Simulation summary

Task: estimate the rVV10 result for ordered In0.5Ga0.5S0.5Se0.5 (space group R3m) ((0001) in-plane biaxial strain of +0.8%) (remark: doubtful: the gap is so narrow that the bands may be crossed or inverted).
Answer: calculated smallest direct gap 0.162 eV

Q: What does PET-OMat-S (machine-learned potential) give for Ru5Ni3 (space group Im-3m)?
A: The formation energy is 0.37 eV per atom.

Q: What does DFT (PBEsol) give for Mn5Au3 (space group P4/mmm) (remark: not the ground state)?
A: The elastic constant C13 is 128.5 GPa, the elastic constant C33 is 159.3 GPa, the elastic constant C44 is 98.49 GPa, the largest spin moment on one atom is 3.833 μB, the Poisson's ratio (Hill average) is 0.326 and the longitudinal speed of sound in a polycrystal is 4.175 km/s.

Q: What does PBEsol+DMFT give for FeCo4Pt (space group P6/mmm) ([0001], [11-20] shear strain component = +3%)?
A: The largest lasting moment of a d shell in the paramagnet is 2.375 μB and the largest instantaneous moment of a d shell is 2.683 μB.

Task: estimate the PBE0 result for C3S2 (space group Cmce).
Answer: calculated band gap 3.58 eV

Q: What does GFN1-xTB (tight binding) give for ordered Ge0.2Si0.8C (space group P3m1)?
A: The hole mass (harmonic mean over directions) is 0.923 m_e, the shear modulus (Hill average) is 129.7 GPa, the Young's modulus (Hill average) is 318.9 GPa, the elastic constant C11 is 387.7 GPa and the elastic constant C12 is 116.5 GPa.

Task: estimate the DFT (r2SCAN) result for Ag7Ge (space group Fm-3m) ((001) in-plane biaxial strain of +1%).
Answer: density of states within about 0.2 eV of the Fermi level 0.266 states/eV per atom, energy relative to the unstrained cell 0.742 meV/atom and mean in-plane stress, positive in tension 0.739 GPa

Q: What does OFR2 give for AgNaIn2Te4 (space group I-42m)?
A: The electron effective mass is 0.10 electron masses.

Q: What does DFT (PBEsol) give for ordered CuBS1.5Se0.5 (space group Pc) (uniaxially strained by +1.5% along [100])?
A: The onset of strong absorption (10 per μm) is 2.713 eV, the reflectance at 589 nm is 31.07 %, the refractive index at 589 nm is 3.519, the extinction coefficient at 589 nm is 0.035, the refractive index at 193 nm is 2.735 and the extinction coefficient at 193 nm is 1.627.

Q: What does PBEsol+DMFT give for TiMoFe (space group Imma) (keeping the ScMoFe lattice)?
A: The largest lasting moment of a d shell in the paramagnet is 0.559 μB, the largest instantaneous moment of a d shell is 1.918 μB and the mass enhancement of the quasiparticles is 1.469.

Q: What does SevenNet-0 (machine-learned potential) give for PdNiInSn (space group P4mm)?
A: The volume is 18.3 Å³ per atom.

Task: estimate the DFT (r2SCAN) result for TaNbO5 (space group Pm) ((001) in-plane biaxial strain of +1.6%).
Answer: mean in-plane stress, positive in tension 7.525 GPa

Q: What does rVV10 give for ordered SrSe0.8Te0.2 (space group I4/m)?
A: The volume is 32.5 Å³ per atom.

Task: estimate the DFT (PBEsol) result for SrCoAl2 (space group Cmcm).
Answer: formation energy -0.28 eV per atom

Task: estimate the PET-OMAD-S (machine-learned potential) result for Y3RhPd2Ga3 (space group P-62m).
Answer: shear modulus (Hill average) 33.27 GPa, Young's modulus (Hill average) 89.74 GPa, elastic constant C11 143.4 GPa, elastic constant C12 67.88 GPa, elastic constant C13 88.27 GPa and elastic constant C33 114.3 GPa

Q: What does hybrid DFT (HSE06) give for La3NiN3 (space group P4/mmm)?
A: The volume is 17.4 Å³ per atom.

Q: What does BEEF-vdW give for W5Ge (space group Cmmm) (keeping the V5Ge lattice)?
A: The density of states within about 0.2 eV of the Fermi level is 0.624 states/eV per atom.

Task: estimate the DFT (PBEsol) result for La3RhTe2 (space group I4/mmm).
Answer: calculated band gap 0.00 eV

Task: estimate the DFT (r2SCAN) result for NiGaSi2O6 (space group R3).
Answer: density of states within about 0.2 eV of the Fermi level 0.523 states/eV per atom, spin polarisation near the Fermi level -94.19 % and largest spin moment on one atom 1.085 μB

Task: estimate the DFT (r2SCAN) result for Ba4Zr3O10 (space group I4/mmm) (at 4 GPa).
Answer: lattice constant a 4.169 Å, lattice constant c 29.97 Å, density 6.267 g/cm³, mean distance to the nearest neighbour 2.244 Å, shortest distance from Zr to its first shell of neighbours 2.084 Å and longest distance from Zr to its first shell of neighbours 2.111 Å

Q: What does DFT (r2SCAN) give for CoIn4Cu5 (space group P3m1)?
A: The magnetic moment is 0.17 μB per atom.

Task: estimate the r2SCAN+D3(BJ)-ATM result for CO2-III (space group Cmce).
Answer: calculated band gap 7.29 eV

Q: What does HSEsol give for Sn2SiPTe2 (space group P-4m2)?
A: The calculated band gap is 0.00 eV.

Task: estimate the DFT (PBEsol) result for Y3Ta2N5O2 (space group I4/mmm) (at p = 15 GPa).
Answer: volume 12.3 Å³ per atom

Task: estimate the HSEsol result for RbCrSe2 (space group R-3m) (moments aligned ↑↑↓↓) (remark: doubtful: the k-mesh, or the interpolation on it, may be too coarse).
Answer: energy relative to the parallel start 64.11 meV per Cr atom

Task: estimate the M11 result for CdSiO3 (space group R-3c).
Answer: calculated band gap 10.63 eV
As measured, CdSiO3 (P21/c) has a band gap of 5.1 eV (powder, 10 K, synchrotron UV-VUV luminescence excitation edge).

Task: estimate the DFT (PBEsol) result for Rb3SbO4 (space group Imm2) (keeping the Cs3SbO4 lattice).
Answer: calculated smallest direct gap 2.356 eV

Task: estimate the DFT-LDA result for BaLi2Si (space group P63/mmc).
Answer: density of states within about 0.2 eV of the Fermi level 0.291 states/eV per atom

Task: estimate the DFT (r2SCAN) result for NaMg2AlSe4 (space group I-42m).
Answer: electron effective mass 0.23 electron masses

Task: estimate the PET-OMat-S (machine-learned potential) result for ordered Hf0.5Zr0.5SnO4 (space group P422) (remark: without LO-TO splitting).
Answer: highest zone-center phonon 703 cm⁻¹

Q: What does PET-OMat-S (machine-learned potential) give for CsSnS3 (space group P-1)?
A: The volume is 34.1 Å³ per atom.

Q: What does vdW-DF3-opt1 give for FeSi-type PtAl (uniaxially strained by +1.5% along [110], zero transverse strain)?
A: The calculated band gap is 0.00 eV.
Measurements on unstrained PtAl (cubic chiral B20 (FeSi type), P213) find a band gap of 0 eV (metallic, no gap).